compound, symmetry, observed, functional, remark, result
rhombohedral BiI3, R-3, "optical gap 1.73 eV (298 K, optical absorption)", PBE, -, theoretical electronic band gap 2.53 eV
PbFeO(BO3), #62, "a = 6.984, b = 5.974, c = 8.345 Å (diffraction, on the paper's own axes)", RPBE, -, lattice parameter a 7.650 Å; lattice parameter b 6.094 Å; unit-cell parameter c 8.441 Å
YB4, P4/mbm, volume 10.16 Å³/atom (diffraction), LDA, -, volume 9.7 Å3/atom
Be2SiO4, R-3, "bulk modulus 201 GPa (phenakite, single crystal, isothermal, single-crystal XRD compression)", revPBE, -, bulk modulus B0 167 GPa
B2 iron monoaluminide, -, volume 12.32 Å³/atom (diffraction), HSE06+D3, -, volume 12.8 Å3/atom
rhombohedral BiFeO3, R3c, "bulk modulus 100 GPa (powder, synchrotron XRD in a diamond anvil cell at room temperature)", "vdW-DF2, Reuss's bound, as under hydrostatic pressure", -, bulk modulus B0 77 GPa
half-Heusler MnPtSn, -, saturation moment per atom 1.17 μB (C1b), HSE06+D3, D3 may have made this false, magnetic moment per atom 1.46 μB/atom
hcp dysprosium, #194, "volume 31.53 Å³/atom (49 K, diffraction)", AM05, -, volume 30.4 Å3/atom
LiIO3, P63, a = 5.481 Å, r2SCAN+D3, -, lattice parameter a 5.438 Å; unit-cell parameter c 5.063 Å
C-type gadolinia, -, formation enthalpy -1819.6 kJ/mol (298.15 K), r2SCAN, -, formation energy from the elements -3.73 eV atom⁻¹
neodymium tetraboride (NdB4), #127, volume 10.56 Å³/atom (diffraction), HSE06, -, volume 10.7 Å3/atom
CeRhIn5, #123, "a = 4.652, c = 7.542 Å (x-ray diffraction)", r2SCAN+rVV10, -, lattice parameter a 4.660 Å; unit-cell parameter c 7.491 Å
Li, Im-3m, "shear modulus 2.83 GPa (acoustic pulse-echo), Young's modulus 11.8 GPa, Poisson's ratio 0.36 (bcc), C11 13.5 GPa (bcc, 298 K), C12 11.44 GPa (bcc, single crystal, 298 K)", PBEsol, -, rigidity modulus μ of the isotropic aggregate 4.45 GPa; isotropic Young's modulus 12.1 GPa; isotropic Poisson ratio ν 0.353; stiffness matrix element C11 14.7 GPa; stiffness matrix element C12 13.1 GPa; stiffness matrix element C13 13.1 GPa
Tl-2212 (Tl-2212), -, volume 14.52 Å³/atom (diffraction), r2SCANh, -, volume 14.8 Å3/atom
YAG (YAG), #230, "static permittivity 10.6 (300 K, whispering-gallery modes)", revPBE+D3, -, low-frequency dielectric constant 11.7
inverse spinel nickel ferrite, #74, "NiFe2O4 (spinel, Fd-3m): bulk modulus 182 GPa", HSE06, -, bulk modulus B0 200 GPa